Simulation summary

## Pd3NiGeSi3 (space group Pm)
DFT (PBEsol) results
density: 7.807 g/cc
⟨dNN⟩: 2.386 Å
unit cell dimension a: 5.508 Å
b lattice parameter: 3.432 Å
lattice parameter c: 6.017 Å
cell angle beta (conventional cell): 90.02 °

## CsPbClI2 (space group Pmmm), under 2 GPa pressure
DFT (PBE) results
remark: doubtful
electron effective mass m*: 0.81 m_e

## Hf3Ru2CoAs3 (space group Amm2), (001)-plane biaxial strain: +1.5%
DFT (PBE) results
unit cell dimension a: 3.972 Å
b lattice parameter: 11.54 Å
lattice parameter c: 6.343 Å
density: 11.66 g/cc
⟨dNN⟩: 2.543 Å
shortest bond length from Ru to its first coordination sphere: 2.507 Å

## Si2GeSb4 (space group P21/m)
DFT (PBE) results
atomic volume: 33 Å3/atom

## CrTiCN (space group R3m)
DFT (PBEsol) results
E_f: -0.9 eV/atom

## anti-Ruddlesden-Popper Ca4Sb2O
LAK results
remark: doubtful: it includes the strain energy of another functional's geometry
E_f: -1.7 eV/atom

## ScGaN2 (space group R-3m)
rSCAN results
calculated direct gap Eg,dir: 3.370 eV

## CdHgS2 (space group P-4m2), -1% uniaxial strain along [110]
Stillinger-Weber (force field) results
remark: without LO-TO splitting
highest optical phonon frequency at Γ: 368 1/cm

## Hf5Nb3C8 (space group P4/mmm), P4/mmm-ordered, unlike-pair fraction 17%
DFT (PBEsol) results
E_f: -0.9 eV/atom

## half-Heusler LiMgAs, under uniaxial strain of +1.5% in the [001] direction, other dimensions fixed
PBE+D2 results
calculated direct gap Eg,dir: 1.710 eV

## GePb4C5 (space group R3m)
rev-vdW-DF2 results
density: 7.966 g/cc
⟨dNN⟩: 1.939 Å
unit cell dimension a: 3.528 Å
lattice parameter c: 55.77 Å
first-shell ⟨d⟩ at the Pb site: 2.455 Å

## InScO3 (space group P63/mmc)
DFT (PBEsol) results
remark: doubtful
reciprocal of the direction-averaged inverse hole effective mass: 0.668 m_e

## NaMgPt4 (space group P-6)
DFT (PBE) results
density of states within about 0.2 eV of the Fermi energy: 0.492 states/eV per atom

## Ni2GaBi (space group Pmc21)
DFT (PBEsol) results
unit cell dimension a: 3.699 Å
b lattice parameter: 6.007 Å
lattice parameter c: 5.713 Å
density: 10.36 g/cc
⟨dNN⟩: 2.448 Å
shortest bond length from Bi to its first coordination sphere: 2.617 Å

## CoCuZn4Hg4 (space group Cmm2), -3.6% uniaxial deformation along [100]
SevenNet-0 (machine-learned potential) results
atomic volume: 21 Å3/atom

## SnSi4C5 (space group P3m1)
MACE-MPA-0+D3(BJ) (machine-learned potential) results
atomic volume: 11 Å3/atom

## WN2 (tungsten dinitride) (space group P-6m2), -1% uniaxial deformation along [1-100]
r2SCAN meta-GGA results
atomic volume: 9 Å3/atom
experiment: unstrained WN2 (R-3m): volume = 13.18 Å³/atom (diffraction)

## Ga7As6Sb (space group I-4m2)
PET-OMAD-S (machine-learned potential) results
atomic volume: 23 Å3/atom

## Cd4HgSe5 (space group P3m1), P3m1-ordered, unlike-pair fraction 10%
MACE-MPA-0+D3(BJ) (machine-learned potential) results
total energy minus that of the P3m1 configuration in which 20% of pairs are unlike: 0.031 meV/atom

## Er2Ti2Ni15 (space group R-3m)
DFT (PBE) results
unit cell dimension a: 8.277 Å
lattice parameter c: 12.31 Å

## Li2MoCo3O8 (space group Cc)
r2SCAN meta-GGA results
net magnetization: 0.1 μB/atom

## Cu4In3GaO8 (space group P2/m)
MACE-MPA-0 (machine-learned potential) results
atomic volume: 14 Å3/atom

## La4Y2O9 (space group R3), (0001)-plane biaxial strain: +1%
r2SCAN meta-GGA results
calculated bandgap energy: 4.3 eV

## Ga2NP (space group P-4m2)
PET-OMat-S (machine-learned potential) results
stiffness matrix element C44: 82.84 GPa

## CdS (cadmium sulphide) (space group Fm-3m), cell parameters taken from MnS
LDA (VWN) results
remark: doubtful
density of states within about 0.2 eV of the Fermi energy: 0.082 states/eV per atom

## Co2FeAl (space group Cmmm), Cmmm-ordered, unlike-pair fraction 50%
MS2 results
density of states within about 0.4 eV of the Fermi energy: 0.318 states/eV per atom
spin polarization near the Fermi level: 39.96 %
largest atomic spin magnetic moment: 2.792 μ_B
experiment: CoFe0.5Al0.5 (Pm-3m): ordered moment = 2.68 μB (film, 10 nm, for Fe, 300 K, XMCD sum rules)

## CaCdCo4O8 (space group F-43m)
DFT (PBE) results
unit cell dimension a: 8.468 Å
density: 5.646 g/cc
⟨dNN⟩: 1.976 Å
shortest bond length from Co to its first coordination sphere: 1.939 Å
longest Co bond length in the first coordination shell: 1.962 Å

## Ti2AgIn (space group P4mm), under uniaxial strain of +2% in the [100] direction, other dimensions fixed
PET-OMat-S (machine-learned potential) results
remark: without LO-TO splitting
highest optical phonon frequency at Γ: 266 1/cm

## Ag3Cu2In (space group P-6m2), +3% biaxial strain in the (0001) plane
SCAN results
density of states within about 0.2 eV of the Fermi energy: 0.273 states/eV per atom

## Sr2NH (strontium nitride hydride) (space group R-3m)
HSE06@PBE results
calculated bandgap energy: 2.9 eV

## NaLiS2 (space group P63/mmc)
DFT (PBEsol) results
unit cell dimension a: 4.132 Å
lattice parameter c: 10.32 Å
density: 2.047 g/cc
⟨dNN⟩: 2.424 Å
shortest bond length from Li to its first coordination sphere: 2.613 Å
longest Li bond length in the first coordination shell: 2.613 Å

## Ca4NSbBr2 (space group I-4m2), under 4 GPa pressure
PET-OMAD-S (machine-learned potential) results
atomic volume: 24 Å3/atom